First-principles data

red lead (Pb₃O₄)
functional: GGA-PBEsol
E_form: -1.06 eV atom⁻¹
experiment: formation enthalpy = -734.7 kJ/mol, or -1.088 eV/atom (tetragonal, 298 K)

Ga₃AlF₁₂ [Im3̄m]
functional: PET-MAD-S 1.6 (machine-learned potential)
E_form: -3.12 eV atom⁻¹

GaInBN₃ [P6₃/m]
functional: MACE-MPA-0 (machine-learned potential)
remark: doubtful: it includes the strain energy of another functional's geometry
E_form: -0.19 eV atom⁻¹

GeO2 [P43212]
functional: GGA-PBE
E_form: -1.57 eV atom⁻¹
experiment: GeO2 (hexagonal, P3121): formation enthalpy = -551 kJ/mol (298 K)

Ti₅CN₄ [Immm]
functional: PET-OMat-S (machine-learned potential)
E_form: -1.62 eV atom⁻¹

InAlSc₂N₄ [Pmm2]
functional: LDA
E_form: -1.45 eV atom⁻¹

AlCo₂Ti [P4/mmm]
functional: PET-OMat-S (machine-learned potential)
E_form: -0.54 eV atom⁻¹
experiment: AlCo2Ti (Fm-3m): formation enthalpy = -220 kJ/mol (powder, 298 K, high-temperature direct synthesis calorimetry)

Sc4InN5 [I4/m]
functional: AM05
remark: doubtful: it includes the strain energy of another functional's geometry
E_form: -1.49 eV atom⁻¹

CdSrSbF [P4/nmm]
functional: PET-MAD-S 1.6 (machine-learned potential)
E_form: -1.98 eV atom⁻¹

Zn₃MgO₄ [Cm]
functional: GGA-PBEsol
E_form: -1.78 eV atom⁻¹

PAsO₄ [Pnma], free-standing 2D crystal, 1L
functional: MACE-MPA-0+D3(BJ) (machine-learned potential)
remark: doubtful: it relaxed to a cell whose proportions differ from the given one's by over 8%
E_form: -1.79 eV atom⁻¹

Ag₂KCsO₂ [Immm]
functional: LDA
E_form: -0.88 eV atom⁻¹